Within PW91, substitutional Cd on the Ga site in In2GaP3 [I-4m2] (at a (001) biaxial strain of -1% (ordered structure's axes), site fraction 1/5) (remark: doubtful: it includes the strain energy of another functional's geometry) is found to have a substitution energy of 1.26 eV.

SnGe2O6(001) [C2/c] (10.6 Å slab) was studied in LAK, where its IP equals 7.58 eV.

Within DFT (PBE), substitutional Si on the N site in Ga4PN3 [P-43m] (on 1 of 12 sublattice sites) is found to have a lattice constant a of 4.859 Å, an average distance from the dopant site to its 4 nearest neighbors of 2.372 Å and a volume change per atom of 3.794 %.

As measured, In2O3 (Ia-3) has an electron affinity of 4.3 eV. Within DFT (PBE), corundum-type In2O3(0001) (9.8 Å slab) is found to have an EA of 5.10 eV.

Within DFT (PBE), hexagonal-diamond Ge(10-11) (7.8 Å thick hydrogen-passivated film) is found to have an EA of 3.75 eV.

Within DFT (LDA), SnP(110) [I4mm] (13.5 Å slab) (remark: doubtful) is found to have a near-Fermi-level density of states (DOS, window half-width ≈ 0.2 eV) of 0.420 states/eV per atom.

A neutral Hf-on-Zr antisite defect (4-fold site) in HfZr2TiO8 [I-4] (cell size N_atoms = 24) was studied in hybrid DFT (HSE06), where its theoretical largest energy gap near the Fermi level equals 5.066 eV and its theoretical HOMO-LUMO energy gap ΔEHL equals 5.066 eV.

A (11-20)-cut slab of CsKBr2 (thickness t ≈ 7 Å) was studied in DFT (PBEsol), where its IP equals 5.43 eV.

Experiment gives GaS (R-3m) a = 3.605, c = 23.45 Å (3-layer polytype, powder X-ray diffraction). Experiment gives GaS (P63/mmc) a density of 3.86 g/cm³ (298 K). GaS [R-3m] was studied in PBE+D3(BJ), where its lattice constant a equals 3.598 Å, its cell length c equals 22.98 Å, its density equals 3.936 g/cc, its mean NN distance equals 2.344 Å and its average spacing between adjacent layers equals 7.659 Å.

HfWO4 [Cmmm] was studied in DFT (PBE), where its lattice constant a equals 6.827 Å, its lattice parameter b equals 7.001 Å, its cell length c equals 3.067 Å, its density equals 9.659 g/cc, its mean NN distance equals 2.042 Å and its shortest interatomic distance equals 2.014 Å.

Within r2SCAN+D4, a nanosheet of 3R-InSe (1-layer slab) is found to have an IP of 6.30 eV.

Within DFT (PBEsol), substitutional Si on the Ga site in theta-CuGa2 (on 1 of 16 sublattice sites) is found to have a near-Fermi-level density of states (DOS, window half-width ≈ 0.4 eV) of 0.267 states/eV per atom.